YbAu3Al7 (R-3c): calculated and measured properties

Volume: experiment: 17.85 Å³/atom (diffraction) | calculated: r²SCAN 17.86 Å³/atom